crystal & space group & system & functional & remark & result & experiment \\
\hline
RuFe$_2$AlC & P4/mmm & - & MACE-MPA-0 (machine-learned potential) & - & C$_{44}$ 90.36 GPa; ν (Hill average) 0.257; longitudinal acoustic velocity (polycrystalline average) 6.644 km s⁻¹; polycrystalline transverse sound velocity 3.800 km s⁻¹; Θ$_D$ (elastic) 558.1 K & - \\
FeMn$_5$ & P4/mmm & - & SevenNet-l3i5 (machine-learned potential) & - & C$_{44}$ 154.8 GPa; ν (Hill average) 0.346; longitudinal acoustic velocity (polycrystalline average) 6.638 km s⁻¹; polycrystalline transverse sound velocity 3.224 km s⁻¹; Θ$_D$ (elastic) 490.0 K & - \\
Ti5MoRh4 & P4/mmm & - & MACE-MPA-0 (machine-learned potential) & - & C$_{44}$ 46.56 GPa; ν (Hill average) 0.385; longitudinal acoustic velocity (polycrystalline average) 5.239 km s⁻¹; polycrystalline transverse sound velocity 2.268 km s⁻¹; Θ$_D$ (elastic) 308.1 K & - \\
AgLi$_2$PSe$_4$ & I$\bar{4}$2m & - & PET-MAD-S 1.6+D3(BJ) (machine-learned potential) & - & C$_{44}$ 14.78 GPa; ν (Hill average) 0.344; longitudinal acoustic velocity (polycrystalline average) 3.596 km s⁻¹; polycrystalline transverse sound velocity 1.756 km s⁻¹; Θ$_D$ (elastic) 207.9 K & - \\
CrMn$_3$S$_6$ & R$\bar{3}$ & - & MACE-MPA-0 (machine-learned potential) & - & C$_{44}$ 38.15 GPa; ν (Hill average) 0.057; longitudinal acoustic velocity (polycrystalline average) 4.268 km s⁻¹; polycrystalline transverse sound velocity 2.925 km s⁻¹; Θ$_D$ (elastic) 368.5 K & - \\
InAlPSb & P3m1 & - & BEEF-vdW & - & C$_{44}$ 21.88 GPa; ν (Hill average) 0.271; estimated Vickers hardness (empirical correlation) 4.174 GPa; longitudinal acoustic velocity (polycrystalline average) 4.529 km s⁻¹; polycrystalline transverse sound velocity 2.541 km s⁻¹; Θ$_D$ (elastic) 275.4 K & - \\
MgZn$_4$S$_3$Se$_2$ & I$\bar{4}$m2 & using the CdZn$_4$S$_3$Se$_2$ cell parameters & PET-MAD-S 1.6 (machine-learned potential) & - & C$_{44}$ 36.24 GPa; ν (Hill average) 0.298; longitudinal acoustic velocity (polycrystalline average) 4.886 km s⁻¹; polycrystalline transverse sound velocity 2.623 km s⁻¹; Θ$_D$ (elastic) 312.0 K & - \\
Hf4ZrAg5 & P4/mmm & - & PBEsol & - & C$_{44}$ 67.96 GPa; ν (Hill average) 0.400 & - \\
MnRu$_3$Ga$_4$ & P4/mmm & using the MnFe$_3$Ga$_4$ cell parameters & PET-OMat-S (machine-learned potential) & - & C$_{44}$ 137.4 GPa; ν (Hill average) 0.334; longitudinal acoustic velocity (polycrystalline average) 6.247 km s⁻¹; polycrystalline transverse sound velocity 3.117 km s⁻¹; Θ$_D$ (elastic) 449.5 K & - \\
V2NbGe2 & P4/mbm & - & MACE-MPA-0 (machine-learned potential) & - & C$_{44}$ 108.8 GPa; ν (Hill average) 0.274; longitudinal acoustic velocity (polycrystalline average) 6.466 km s⁻¹; polycrystalline transverse sound velocity 3.606 km s⁻¹; Θ$_D$ (elastic) 485.0 K & - \\
Hg$_2$BiSbO$_6$ & R$\bar{3}$ & - & PET-OMat-S (machine-learned potential) & - & C$_{44}$ 54.85 GPa; ν (Hill average) 0.325; longitudinal acoustic velocity (polycrystalline average) 4.423 km s⁻¹; polycrystalline transverse sound velocity 2.253 km s⁻¹; Θ$_D$ (elastic) 307.3 K & - \\
TaMoC2 & P-6m2 & - & MACE-MPA-0 (machine-learned potential) & - & C$_{44}$ 65.81 GPa; ν (Hill average) 0.358; longitudinal acoustic velocity (polycrystalline average) 6.700 km s⁻¹; polycrystalline transverse sound velocity 3.147 km s⁻¹; Θ$_D$ (elastic) 474.9 K & - \\
YSn$_3$ & I4/mmm & - & MACE-MPA-0 (machine-learned potential) & - & C$_{44}$ 27.12 GPa; ν (Hill average) 0.330; longitudinal acoustic velocity (polycrystalline average) 3.407 km s⁻¹; polycrystalline transverse sound velocity 1.716 km s⁻¹; Θ$_D$ (elastic) 191.1 K & YSn3 (Pm-3m): Debye temperature 210 K (calorimetric) \\
Y$_2$Ni$_3$AlGe$_4$ & P$\bar{4}$m2 & - & PBEsol & - & C$_{44}$ 60.44 GPa; ν (Hill average) 0.322; longitudinal acoustic velocity (polycrystalline average) 5.237 km s⁻¹; polycrystalline transverse sound velocity 2.683 km s⁻¹; Θ$_D$ (elastic) 354.8 K & - \\
TiRuRhTl & F$\bar{4}$3m & - & LDA & - & C$_{44}$ 86.24 GPa; ν (Hill average) 0.347; longitudinal acoustic velocity (polycrystalline average) 5.057 km s⁻¹; polycrystalline transverse sound velocity 2.450 km s⁻¹; Θ$_D$ (elastic) 329.7 K & - \\
H6FeO3F3 & R3m & - & PET-OMat-S (machine-learned potential) & not the ground state; doubtful: it relaxed to a cell whose proportions differ from the given one's by over 8% & C$_{44}$ 9.15 GPa; ν (Hill average) 0.405; longitudinal acoustic velocity (polycrystalline average) 4.485 km s⁻¹; polycrystalline transverse sound velocity 1.791 km s⁻¹; Θ$_D$ (elastic) 275.0 K & - \\